{"compound": "rock salt strontium monotelluride", "space_group": "Fm3̄m, #225", "system": "biaxially strained by -2.4% in the (111) plane", "method": "CHGNet 0.3.0 (machine-learned potential)", "energy relative to the unstrained cell [meV/atom]": 2.806, "mean in-plane stress, positive in tension [GPa]": -0.564}
{"compound": "hexagonal Co2Ge", "space_group": "P63/mmc", "system": "at 10 GPa", "method": "LDA", "computed band gap [eV]": 0.00, "experimental value": "Co2Ge (hexagonal, P63/mmc) at ambient pressure: band gap = 0 eV (metallic, no gap)"}
{"compound": "CsBiO2", "space_group": "C2/c", "method": "revPBE", "remark": "doubtful: it includes the strain energy of another functional's geometry", "energy of formation [eV per atom]": -1.24}
{"compound": "ordered Sb₀.₅P₁.₅Ga", "space_group": "I4̄m2, #119", "method": "PBEsol", "density [g/cm³]": 4.266, "mean distance to the nearest neighbour [Å]": 2.418, "lattice constant a [Å]": 3.890, "lattice constant c [Å]": 18.23, "mean distance from the Sb site to its 4 nearest neighbours [Å]": 2.703}
{"compound": "YTaO4", "space_group": "I-4m2", "system": "on the lattice of ScTaO4", "method": "WC", "hole mass (harmonic mean over directions) [m_e]": 2.185}
{"compound": "KAlO2", "space_group": "Fd-3m", "method": "LDA", "shear modulus (Hill average) [GPa]": 34.39, "Young's modulus (Hill average) [GPa]": 92.65, "elastic constant C11 [GPa]": 113.1, "elastic constant C12 [GPa]": 95.12, "elastic constant C44 [GPa]": 76.71}
{"compound": "ordered Hf₀.₂₅Zr₀.₂₅Ti₀.₅S₂", "space_group": "Cmm2, #35", "system": "biaxially strained by -1% in the (001) plane", "method": "PBE", "longest distance from S to its first shell of neighbours [Å]": 2.575, "strain normal to the (001) plane [%]": 0.821}
{"compound": "KGd₃F₁₀", "space_group": "Fm3̄m, #225", "method": "PBE+U", "lattice constant a [Å]": 11.90}
{"compound": "Li₂BiSbS₄", "space_group": "Pmma, #51", "system": "at 1.5 GPa", "method": "r2SCAN+rVV10", "volume [Å³ per atom]": 20.1}
{"compound": "ScPtNiSi2", "space_group": "I4mm", "method": "MACE-MPA-0 (machine-learned potential)", "energy of formation [eV per atom]": -0.77}
{"compound": "AuZn₃B", "space_group": "P6/mmm, #191", "system": "at 6 GPa", "method": "PBE", "lattice constant a [Å]": 5.188, "lattice constant c [Å]": 5.721, "density [g/cm³]": 10.06, "mean distance to the nearest neighbour [Å]": 2.314, "mean distance from the Au site to its first shell of neighbours [Å]": 2.958}
{"compound": "ZrPtS₂Se₂", "space_group": "P3m1, #156", "method": "PBE+D3(BJ)", "density [g/cm³]": 6.529, "mean distance to the nearest neighbour [Å]": 2.520, "lattice constant a [Å]": 3.660, "lattice constant c [Å]": 22.29, "mean distance from the Zr site to its 6 nearest neighbours [Å]": 2.614}
{"compound": "hexagonal pentatitanium trisilicide", "method": "WC", "computed band gap [eV]": 0.00, "experimental value": "band gap = 0 eV (metallic, no gap)"}
{"compound": "copper(I) gallium oxide", "space_group": "R3m, #160", "system": "+1.5% strain applied along the [112̄0] axis", "method": "PBEsol", "volume [Å³ per atom]": 11.9, "experimental value": "unstrained CuGaO2 (R-3m): volume = 11.32 Å³/atom (diffraction)"}
{"compound": "TlI-type stannous sulfide", "method": "rev-vdW-DF2", "volume [Å³ per atom]": 24.1, "experimental value": "SnS (Pnma): volume = 24.54 Å³/atom (diffraction)"}
{"compound": "ordered W₀.₁₂₅Mo₀.₈₇₅N", "space_group": "P3m1, #156", "method": "PET-OMat-S (machine-learned potential)", "energy of formation [eV per atom]": -0.47}
{"compound": "SnSi9", "space_group": "R3m", "method": "PET-OMat-S (machine-learned potential)", "shear modulus (Hill average) [GPa]": 51.85, "Young's modulus (Hill average) [GPa]": 127.0, "elastic constant C11 [GPa]": 150.3, "elastic constant C12 [GPa]": 40.11, "elastic constant C13 [GPa]": 35.74, "elastic constant C33 [GPa]": 168.8}
{"compound": "LiMg6GaO8", "space_group": "P4/mmm", "system": "-1% uniaxial strain along [110]", "method": "vdW-DF-cx", "mean electron mass [electron masses]": 0.43}
{"compound": "hexagonal Mg₂Ni", "space_group": "P6₂22, #180", "system": "(112̄0)-plane biaxial strain: +2.4%, cell clamped out of plane", "method": "PET-OMat-S (machine-learned potential)", "energy relative to the unstrained cell [meV/atom]": 8.819, "mean in-plane stress, positive in tension [GPa]": 3.284}
{"compound": "Heusler Ru₂FeSn", "method": "PBE", "volume [Å³ per atom]": 15.4, "experimental value": "volume = 14.91 Å³/atom (diffraction)"}
{"compound": "gold", "space_group": "Fm3̄m, #225", "method": "LDA", "elastic constant C44 [GPa]": 37.79, "Poisson's ratio (Hill average)": 0.438, "longitudinal speed of sound in a polycrystal [km/s]": 3.408, "transverse speed of sound in a polycrystal [km/s]": 1.129, "elastic Debye temperature [K]": 150.1, "experimental value": "C44 = 43.6 GPa (single crystal, 298 K), Poisson's ratio = 0.42 (fcc), longitudinal speed of sound = 3240 m/s, or 3.24 km/s (293 K, hard drawn), transverse speed of sound = 1200 m/s (293 K, hard drawn), Debye temperature = 162 K (calorimetric, limit T to 0 K)"}
{"compound": "PtCoNi₂B₂", "space_group": "Fmm2, #42", "method": "LDA", "remark": "doubtful: it includes the strain energy of another functional's geometry", "energy of formation [eV per atom]": -0.23}
{"compound": "V2O5", "space_group": "I4/mmm", "system": "at 10 GPa", "method": "PBE", "density of states within about 0.2 eV of the Fermi level [states/eV per atom]": 0.280}
{"compound": "ZnGeSi₂O₇", "space_group": "C2, #5", "method": "PBEsol", "volume [Å³ per atom]": 10.3}